formula  symmetry  case  theory  remark  calculated bandgap [eV]  experiment
B2NP  P3m1  +1.6% uniaxial strain along [1-100]  DFT (r2SCAN)  -  0.46  -
wurtzite GaN  -  -  PBE0  -  3.81  band gap = 3.4 eV (wurtzite, optical)
BN  Fmm2  +1% biaxial strain in the (010) plane, other dimensions held  hybrid DFT (HSE06)  -  4.61  unstrained BN (hexagonal, P63/mmc): band gap = 6.4 eV (approximate)
hexagonal Li₃P  P6₃/mmc  -1% biaxial strain in the (11-20) plane  GW (G₀W₀@PBE)  -  1.41  -
hexagonal TiNbN₂  P6̄m2  on the lattice of TiMoN2  DFT (PBEsol)  -  0.00  -
ZrW3N4  Pm-3m  -  PW91  -  0.00  -
C  Fd-3m  at 15 GPa  HSE06@PBE  -  5.37  C (diamond, Fd-3m) at ambient pressure: band gap = 5.48 eV (CVD)
trigonal ordered Sc₀.₂₅Al₀.₇₅N  P3m1  -  GW (G₀W₀@PBE)  -  4.49  -
tetragonal AlPO₄  I4̄  at 12 GPa  GW (G₀W₀@PBEsol)  -  9.22  AlPO4 (phase not stated) at ambient pressure: optical gap = 8.1 eV
tetragonal BAl₂As₃  I4̄m2  -  hybrid DFT (HSE06)  -  1.50  -
zincblende ZnS  -  +2% uniaxial strain along [110], other dimensions held  HSE06@PBE  -  3.26  unstrained ZnS (β, F-43m): band gap = 3.66 eV
tetragonal B₂NAs  P4̄m2  +2% biaxial strain in the (001) plane  DFT (r2SCAN)  -  0.22  -
3C-AlN  -  -  GW (G₀W₀@PBE)  -  4.78  band gap = 5.34 eV (zincblende)
xenotime-type LuPO₄  -  at 12 GPa  HSE06@PBE  -  8.55  LuPO4 (I41/amd) at ambient pressure: optical gap = 8.6 eV (host exciton creation energy)
3R-YCuO₂  -  -  DFT (PBEsol)  doubtful: it relaxed to a cell whose proportions differ from the given one's by over 8%  2.61  YCuO2 (phase not stated): optical gap = 3.5 eV
RbLuS2  R-3m  -  HSE06@PBE  -  3.26  RbLuS2 (R-3m): band gap = 4.0 eV (doped, band edge in photoluminescence excitation)